Simulation summary

When cubic tin(IV) selenide (Fd-3m) (temperature: 300) is calculated with Boltzmann equation in PET-MAD, on a structure that the potential relaxed and DFT didn't, the wave-like tunneling fraction of κ_L at 300 K from the Boltzmann transport equation with a machine learning potential is 7.00 %, the 4ph share of the total scattering rate of heat-carrying phonons at 300 K (phonon BTE with an ML potential) is 4.0 %, the phonon mean free path at which the normalized cumulative κ_L reaches 0.5 (BTE with an MLFF, T = 300 K) is 54.8 nm, the κ_lat (a axis, 300 K, MLIP-BTE) is 3.59 W m⁻¹ K⁻¹, the b-axis lattice thermal conductivity at 300 K (machine-learned interatomic potential, phonon BTE) is 3.59 W m⁻¹ K⁻¹ and the κ_ph ∥ c (300 K, BTE, ML potential) is 3.59 W m⁻¹ K⁻¹. As measured, SnSe2 (P-3m1) has a thermal conductivity of 6.9 W/(m K) (single crystal, in the basal plane, 300 K, laser flash) and a thermal conductivity of 0.9 W/(m K) (single crystal, along c, 300 K, laser flash). We ran Boltzmann equation in PET-MAD, on a structure that the potential relaxed and DFT didn't on monoclinic BaCu₆O₄ (P2₁/c) (temperature: 300) and found that its wave-like tunneling fraction of κ_L at 300 K from the Boltzmann transport equation with a machine learning potential is 62.60 %, its 4ph share of the total scattering rate of heat-carrying phonons at 300 K (phonon BTE with an ML potential) is 20.8 %, its phonon mean free path at which the normalized cumulative κ_L reaches 0.5 (BTE with an MLFF, T = 300 K) is 1.6 nm, its κ_lat (a axis, 300 K, MLIP-BTE) is 0.54 W m⁻¹ K⁻¹, its b-axis lattice thermal conductivity at 300 K (machine-learned interatomic potential, phonon BTE) is 0.60 W m⁻¹ K⁻¹ and its κ_ph ∥ c (300 K, BTE, ML potential) is 0.61 W m⁻¹ K⁻¹. When orthorhombic SrCu₆O₄ (Pbcn) (temperature: 300) is calculated with Boltzmann equation in PET-MAD, on a structure that the potential relaxed and DFT didn't, the wave-like tunneling fraction of κ_L at 300 K from the Boltzmann transport equation with a machine learning potential is 31.61 %, the 4ph share of the total scattering rate of heat-carrying phonons at 300 K (phonon BTE with an ML potential) is 16.5 %, the phonon mean free path at which the normalized cumulative κ_L reaches 0.5 (BTE with an MLFF, T = 300 K) is 3.5 nm, the κ_lat (a axis, 300 K, MLIP-BTE) is 0.95 W m⁻¹ K⁻¹, the b-axis lattice thermal conductivity at 300 K (machine-learned interatomic potential, phonon BTE) is 1.23 W m⁻¹ K⁻¹ and the κ_ph ∥ c (300 K, BTE, ML potential) is 1.42 W m⁻¹ K⁻¹. We ran Boltzmann equation in PET-MAD, on a structure that the potential relaxed and DFT didn't on GePS (Pnma) (temperature: 300) and found that its wave-like tunneling fraction of κ_L at 300 K from the Boltzmann transport equation with a machine learning potential is 0.98 %, its 4ph share of the total scattering rate of heat-carrying phonons at 300 K (phonon BTE with an ML potential) is 7.7 %, its phonon mean free path at which the normalized cumulative κ_L reaches 0.5 (BTE with an MLFF, T = 300 K) is 55.7 nm, its κ_lat (a axis, 300 K, MLIP-BTE) is 2.88 W m⁻¹ K⁻¹, its b-axis lattice thermal conductivity at 300 K (machine-learned interatomic potential, phonon BTE) is 26.09 W m⁻¹ K⁻¹ and its κ_ph ∥ c (300 K, BTE, ML potential) is 6.28 W m⁻¹ K⁻¹. We ran Boltzmann equation in PET-MAD, on a structure that the potential relaxed and DFT didn't on orthorhombic ZnBe₂S₃ (Cmc2₁) (temperature: 300) and found that its wave-like tunneling fraction of κ_L at 300 K from the Boltzmann transport equation with a machine learning potential is 0.98 %, its 4ph share of the total scattering rate of heat-carrying phonons at 300 K (phonon BTE with an ML potential) is 4.7 %, its phonon mean free path at which the normalized cumulative κ_L reaches 0.5 (BTE with an MLFF, T = 300 K) is 259.4 nm, its κ_lat (a axis, 300 K, MLIP-BTE) is 20.10 W m⁻¹ K⁻¹, its b-axis lattice thermal conductivity at 300 K (machine-learned interatomic potential, phonon BTE) is 22.38 W m⁻¹ K⁻¹ and its κ_ph ∥ c (300 K, BTE, ML potential) is 24.14 W m⁻¹ K⁻¹. We ran Boltzmann equation in PET-MAD, on a structure that the potential relaxed and DFT didn't on orthorhombic NaAlTe₃ (Pnma) (temperature: 300) and found that its wave-like tunneling fraction of κ_L at 300 K from the Boltzmann transport equation with a machine learning potential is 12.34 %, its 4ph share of the total scattering rate of heat-carrying phonons at 300 K (phonon BTE with an ML potential) is 17.4 %, its phonon mean free path at which the normalized cumulative κ_L reaches 0.5 (BTE with an MLFF, T = 300 K) is 14.3 nm, its κ_lat (a axis, 300 K, MLIP-BTE) is 1.08 W m⁻¹ K⁻¹, its b-axis lattice thermal conductivity at 300 K (machine-learned interatomic potential, phonon BTE) is 0.83 W m⁻¹ K⁻¹ and its κ_ph ∥ c (300 K, BTE, ML potential) is 0.60 W m⁻¹ K⁻¹. We ran Boltzmann equation in PET-MAD, on a structure that the potential relaxed and DFT didn't on NaAgIn2Te4 (I-4) (temperature: 300) and found that its wave-like tunneling fraction of κ_L at 300 K from the Boltzmann transport equation with a machine learning potential is 11.54 %, its 4ph share of the total scattering rate of heat-carrying phonons at 300 K (phonon BTE with an ML potential) is 27.1 %, its phonon mean free path at which the normalized cumulative κ_L reaches 0.5 (BTE with an MLFF, T = 300 K) is 12.4 nm, its κ_lat (a axis, 300 K, MLIP-BTE) is 0.75 W m⁻¹ K⁻¹, its b-axis lattice thermal conductivity at 300 K (machine-learned interatomic potential, phonon BTE) is 0.75 W m⁻¹ K⁻¹ and its κ_ph ∥ c (300 K, BTE, ML potential) is 0.66 W m⁻¹ K⁻¹. When monoclinic Be₉S₁₁ (C2) (temperature: 300) is calculated with Boltzmann equation in PET-MAD, on a structure that the potential relaxed and DFT didn't, the wave-like tunneling fraction of κ_L at 300 K from the Boltzmann transport equation with a machine learning potential is 1.35 %, the 4ph share of the total scattering rate of heat-carrying phonons at 300 K (phonon BTE with an ML potential) is 6.0 %, the phonon mean free path at which the normalized cumulative κ_L reaches 0.5 (BTE with an MLFF, T = 300 K) is 58.2 nm, the κ_lat (a axis, 300 K, MLIP-BTE) is 34.94 W m⁻¹ K⁻¹, the b-axis lattice thermal conductivity at 300 K (machine-learned interatomic potential, phonon BTE) is 33.66 W m⁻¹ K⁻¹ and the κ_ph ∥ c (300 K, BTE, ML potential) is 19.77 W m⁻¹ K⁻¹. When MnGeB2O6 (P312) (temperature: 300) is calculated with Boltzmann equation in PET-MAD, on a structure that the potential relaxed and DFT didn't, the wave-like tunneling fraction of κ_L at 300 K from the Boltzmann transport equation with a machine learning potential is 1.35 %, the 4ph share of the total scattering rate of heat-carrying phonons at 300 K (phonon BTE with an ML potential) is 2.7 %, the phonon mean free path at which the normalized cumulative κ_L reaches 0.5 (BTE with an MLFF, T = 300 K) is 41.8 nm, the κ_lat (a axis, 300 K, MLIP-BTE) is 17.87 W m⁻¹ K⁻¹, the b-axis lattice thermal conductivity at 300 K (machine-learned interatomic potential, phonon BTE) is 17.87 W m⁻¹ K⁻¹ and the κ_ph ∥ c (300 K, BTE, ML potential) is 14.61 W m⁻¹ K⁻¹. We ran Boltzmann equation in PET-MAD, on a structure that the potential relaxed and DFT didn't on trigonal ordered Mg₀.₅Zn₀.₅O (P3m1) (temperature: 300, grain: 20) and found that its wave-like tunneling fraction of κ_L at 300 K from the Boltzmann transport equation with a machine learning potential is 0.27 %, its 4ph share of the total scattering rate of heat-carrying phonons at 300 K (phonon BTE with an ML potential) is 6.7 %, its phonon mean free path at which the normalized cumulative κ_L reaches 0.5 (BTE with an MLFF, T = 300 K) is 75.4 nm, its κ_lat (a axis, 300 K, MLIP-BTE) is 48.87 W m⁻¹ K⁻¹, its b-axis lattice thermal conductivity at 300 K (machine-learned interatomic potential, phonon BTE) is 48.87 W m⁻¹ K⁻¹ and its κ_ph ∥ c (300 K, BTE, ML potential) is 37.55 W m⁻¹ K⁻¹. We ran Boltzmann equation in PET-MAD, on a structure that the potential relaxed and DFT didn't on tetragonal Li₂Zn₅Ge₅O₄N₈ (I-4) (temperature: 300) and found that its wave-like tunneling fraction of κ_L at 300 K from the Boltzmann transport equation with a machine learning potential is 0.96 %, its 4ph share of the total scattering rate of heat-carrying phonons at 300 K (phonon BTE with an ML potential) is 3.3 %, its phonon mean free path at which the normalized cumulative κ_L reaches 0.5 (BTE with an MLFF, T = 300 K) is 150.6 nm, its κ_lat (a axis, 300 K, MLIP-BTE) is 30.69 W m⁻¹ K⁻¹, its b-axis lattice thermal conductivity at 300 K (machine-learned interatomic potential, phonon BTE) is 30.69 W m⁻¹ K⁻¹ and its κ_ph ∥ c (300 K, BTE, ML potential) is 12.90 W m⁻¹ K⁻¹. When monoclinic strontium orthogermanate (P2₁/c) (temperature: 300) is calculated with Boltzmann equation in PET-MAD, on a structure that the potential relaxed and DFT didn't, the wave-like tunneling fraction of κ_L at 300 K from the Boltzmann transport equation with a machine learning potential is 23.36 %, the 4ph share of the total scattering rate of heat-carrying phonons at 300 K (phonon BTE with an ML potential) is 8.2 %, the phonon mean free path at which the normalized cumulative κ_L reaches 0.5 (BTE with an MLFF, T = 300 K) is 11.8 nm, the κ_lat (a axis, 300 K, MLIP-BTE) is 1.89 W m⁻¹ K⁻¹, the b-axis lattice thermal conductivity at 300 K (machine-learned interatomic potential, phonon BTE) is 2.56 W m⁻¹ K⁻¹ and the κ_ph ∥ c (300 K, BTE, ML potential) is 1.58 W m⁻¹ K⁻¹. We ran Boltzmann equation in PET-MAD, on a structure that the potential relaxed and DFT didn't on Os2TiSn (Fm-3m) (temperature: 300) and found that its wave-like tunneling fraction of κ_L at 300 K from the Boltzmann transport equation with a machine learning potential is 0.49 %, its 4ph share of the total scattering rate of heat-carrying phonons at 300 K (phonon BTE with an ML potential) is 4.8 %, its phonon mean free path at which the normalized cumulative κ_L reaches 0.5 (BTE with an MLFF, T = 300 K) is 47.9 nm, its κ_lat (a axis, 300 K, MLIP-BTE) is 25.90 W m⁻¹ K⁻¹, its b-axis lattice thermal conductivity at 300 K (machine-learned interatomic potential, phonon BTE) is 25.90 W m⁻¹ K⁻¹ and its κ_ph ∥ c (300 K, BTE, ML potential) is 25.90 W m⁻¹ K⁻¹. When rhombohedral silver indium oxide (R-3m) (temperature: 300, grain: 50) is calculated with Boltzmann equation in PET-MAD, on a structure that the potential relaxed and DFT didn't, the wave-like tunneling fraction of κ_L at 300 K from the Boltzmann transport equation with a machine learning potential is 0.81 %, the 4ph share of the total scattering rate of heat-carrying phonons at 300 K (phonon BTE with an ML potential) is 17.2 %, the phonon mean free path at which the normalized cumulative κ_L reaches 0.5 (BTE with an MLFF, T = 300 K) is 42.1 nm, the κ_lat (a axis, 300 K, MLIP-BTE) is 13.50 W m⁻¹ K⁻¹, the b-axis lattice thermal conductivity at 300 K (machine-learned interatomic potential, phonon BTE) is 13.50 W m⁻¹ K⁻¹ and the κ_ph ∥ c (300 K, BTE, ML potential) is 18.36 W m⁻¹ K⁻¹. We ran Boltzmann equation in PET-OMat, on a structure that the potential relaxed and DFT didn't on cubic La₂Mn₂O₇ (Fd-3m) (temperature: 300) and found that its wave-like tunneling fraction of κ_L at 300 K from the Boltzmann transport equation with a machine learning potential is 12.25 %, its 4ph share of the total scattering rate of heat-carrying phonons at 300 K (phonon BTE with an ML potential) is 8.2 %, its phonon mean free path at which the normalized cumulative κ_L reaches 0.5 (BTE with an MLFF, T = 300 K) is 22.6 nm, its κ_lat (a axis, 300 K, MLIP-BTE) is 4.74 W m⁻¹ K⁻¹, its b-axis lattice thermal conductivity at 300 K (machine-learned interatomic potential, phonon BTE) is 4.74 W m⁻¹ K⁻¹ and its κ_ph ∥ c (300 K, BTE, ML potential) is 4.74 W m⁻¹ K⁻¹. We ran Boltzmann equation in PET-MAD, on a structure that the potential relaxed and DFT didn't on triclinic Ba₄LaLuGa₂O₁₀ (P-1) (temperature: 300) and found that its wave-like tunneling fraction of κ_L at 300 K from the Boltzmann transport equation with a machine learning potential is 37.74 %, its 4ph share of the total scattering rate of heat-carrying phonons at 300 K (phonon BTE with an ML potential) is 9.3 %, its phonon mean free path at which the normalized cumulative κ_L reaches 0.5 (BTE with an MLFF, T = 300 K) is 10.1 nm, its κ_lat (a axis, 300 K, MLIP-BTE) is 1.28 W m⁻¹ K⁻¹, its b-axis lattice thermal conductivity at 300 K (machine-learned interatomic potential, phonon BTE) is 1.20 W m⁻¹ K⁻¹ and its κ_ph ∥ c (300 K, BTE, ML potential) is 1.26 W m⁻¹ K⁻¹. When orthorhombic K₂CdZnP₂ (Pmma) (temperature: 300) is calculated with Boltzmann equation in PET-MAD, on a structure that the potential relaxed and DFT didn't, the wave-like tunneling fraction of κ_L at 300 K from the Boltzmann transport equation with a machine learning potential is 3.14 %, the 4ph share of the total scattering rate of heat-carrying phonons at 300 K (phonon BTE with an ML potential) is 14.9 %, the phonon mean free path at which the normalized cumulative κ_L reaches 0.5 (BTE with an MLFF, T = 300 K) is 19.6 nm, the κ_lat (a axis, 300 K, MLIP-BTE) is 1.59 W m⁻¹ K⁻¹, the b-axis lattice thermal conductivity at 300 K (machine-learned interatomic potential, phonon BTE) is 4.84 W m⁻¹ K⁻¹ and the κ_ph ∥ c (300 K, BTE, ML potential) is 4.18 W m⁻¹ K⁻¹. When HgCo2O4 (Fd-3m) (temperature: 300, grain: 50) is calculated with Boltzmann equation in PET-MAD, on a structure that the potential relaxed and DFT didn't, the wave-like tunneling fraction of κ_L at 300 K from the Boltzmann transport equation with a machine learning potential is 9.39 %, the 4ph share of the total scattering rate of heat-carrying phonons at 300 K (phonon BTE with an ML potential) is 4.5 %, the phonon mean free path at which the normalized cumulative κ_L reaches 0.5 (BTE with an MLFF, T = 300 K) is 9.4 nm, the κ_lat (a axis, 300 K, MLIP-BTE) is 6.60 W m⁻¹ K⁻¹, the b-axis lattice thermal conductivity at 300 K (machine-learned interatomic potential, phonon BTE) is 6.60 W m⁻¹ K⁻¹ and the κ_ph ∥ c (300 K, BTE, ML potential) is 6.60 W m⁻¹ K⁻¹. When orthorhombic CsK₃Al₄O₈ (Pca2₁) (temperature: 300) is calculated with Boltzmann equation in PET-MAD, on a structure that the potential relaxed and DFT didn't, the wave-like tunneling fraction of κ_L at 300 K from the Boltzmann transport equation with a machine learning potential is 51.51 %, the 4ph share of the total scattering rate of heat-carrying phonons at 300 K (phonon BTE with an ML potential) is 8.7 %, the phonon mean free path at which the normalized cumulative κ_L reaches 0.5 (BTE with an MLFF, T = 300 K) is 2.0 nm, the κ_lat (a axis, 300 K, MLIP-BTE) is 2.03 W m⁻¹ K⁻¹, the b-axis lattice thermal conductivity at 300 K (machine-learned interatomic potential, phonon BTE) is 1.77 W m⁻¹ K⁻¹ and the κ_ph ∥ c (300 K, BTE, ML potential) is 1.98 W m⁻¹ K⁻¹. We ran Boltzmann equation in PET-MAD, on a structure that the potential relaxed and DFT didn't on Cu2SiO3 (Cmc21) (temperature: 300) and found that its wave-like tunneling fraction of κ_L at 300 K from the Boltzmann transport equation with a machine learning potential is 9.62 %, its 4ph share of the total scattering rate of heat-carrying phonons at 300 K (phonon BTE with an ML potential) is 19.0 %, its phonon mean free path at which the normalized cumulative κ_L reaches 0.5 (BTE with an MLFF, T = 300 K) is 5.7 nm, its κ_lat (a axis, 300 K, MLIP-BTE) is 3.80 W m⁻¹ K⁻¹, its b-axis lattice thermal conductivity at 300 K (machine-learned interatomic potential, phonon BTE) is 3.04 W m⁻¹ K⁻¹ and its κ_ph ∥ c (300 K, BTE, ML potential) is 4.04 W m⁻¹ K⁻¹. When orthorhombic MgBeSiTe₄ (P222) (temperature: 300) is calculated with Boltzmann equation in PET-MAD, on a structure that the potential relaxed and DFT didn't, the wave-like tunneling fraction of κ_L at 300 K from the Boltzmann transport equation with a machine learning potential is 1.00 %, the 4ph share of the total scattering rate of heat-carrying phonons at 300 K (phonon BTE with an ML potential) is 8.0 %, the phonon mean free path at which the normalized cumulative κ_L reaches 0.5 (BTE with an MLFF, T = 300 K) is 63.2 nm, the κ_lat (a axis, 300 K, MLIP-BTE) is 9.31 W m⁻¹ K⁻¹, the b-axis lattice thermal conductivity at 300 K (machine-learned interatomic potential, phonon BTE) is 9.38 W m⁻¹ K⁻¹ and the κ_ph ∥ c (300 K, BTE, ML potential) is 4.52 W m⁻¹ K⁻¹. We ran Boltzmann equation in PET-MAD, on a structure that the potential relaxed and DFT didn't on tetragonal CuBS₂ (I-42d) (temperature: 300) and found that its wave-like tunneling fraction of κ_L at 300 K from the Boltzmann transport equation with a machine learning potential is 2.44 %, its 4ph share of the total scattering rate of heat-carrying phonons at 300 K (phonon BTE with an ML potential) is 10.8 %, its phonon mean free path at which the normalized cumulative κ_L reaches 0.5 (BTE with an MLFF, T = 300 K) is 164.4 nm, its κ_lat (a axis, 300 K, MLIP-BTE) is 9.79 W m⁻¹ K⁻¹, its b-axis lattice thermal conductivity at 300 K (machine-learned interatomic potential, phonon BTE) is 9.79 W m⁻¹ K⁻¹ and its κ_ph ∥ c (300 K, BTE, ML potential) is 11.58 W m⁻¹ K⁻¹. We ran Boltzmann equation in PET-MAD, on a structure that the potential relaxed and DFT didn't on hexagonal lithium borocarbide (P6₃/mmc) (temperature: 300) and found that its wave-like tunneling fraction of κ_L at 300 K from the Boltzmann transport equation with a machine learning potential is 0.00 %, its 4ph share of the total scattering rate of heat-carrying phonons at 300 K (phonon BTE with an ML potential) is 11.0 %, its phonon mean free path at which the normalized cumulative κ_L reaches 0.5 (BTE with an MLFF, T = 300 K) is 32.0 nm, its κ_lat (a axis, 300 K, MLIP-BTE) is 106.21 W m⁻¹ K⁻¹, its b-axis lattice thermal conductivity at 300 K (machine-learned interatomic potential, phonon BTE) is 106.21 W m⁻¹ K⁻¹ and its κ_ph ∥ c (300 K, BTE, ML potential) is 18.94 W m⁻¹ K⁻¹. When monoclinic KTlGa₂Te₃ (C2/m) (temperature: 300) is calculated with Boltzmann equation in PET-MAD, on a structure that the potential relaxed and DFT didn't, the wave-like tunneling fraction of κ_L at 300 K from the Boltzmann transport equation with a machine learning potential is 22.01 %, the 4ph share of the total scattering rate of heat-carrying phonons at 300 K (phonon BTE with an ML potential) is 14.9 %, the phonon mean free path at which the normalized cumulative κ_L reaches 0.5 (BTE with an MLFF, T = 300 K) is 8.2 nm, the κ_lat (a axis, 300 K, MLIP-BTE) is 0.77 W m⁻¹ K⁻¹, the b-axis lattice thermal conductivity at 300 K (machine-learned interatomic potential, phonon BTE) is 0.49 W m⁻¹ K⁻¹ and the κ_ph ∥ c (300 K, BTE, ML potential) is 0.75 W m⁻¹ K⁻¹.